Computed values

According to PBE+D3(BJ), a 2D form of Sb2SeTe2 (-3% in-plane biaxial strain) (remark: doubtful) has an IP of 4.55 eV. According to PBE+SOC, a sheet of WSSe (-0.8% biaxial strain in its plane) has a calculated Eg^dir of 1.672 eV. According to vdW-DF-cx, MnBaGe in P4/nmm (biaxial ε∥ = -0.8%, (001) plane) has a N(E) within ~0.2 eV of EF of 0.500 states/eV per atom and a max. atomic spin moment ms of 3.582 Bohr magnetons. Experimentally, unstrained MnBaGe (P4/nmm) has an ordered moment of 3.7 μB (for Mn, by neutron diffraction). According to PBE, Bi2LiKO6 in R3 (remark: doubtful: it includes the strain energy of another functional's geometry) has an enthalpy of formation of -1.00 eV per atom.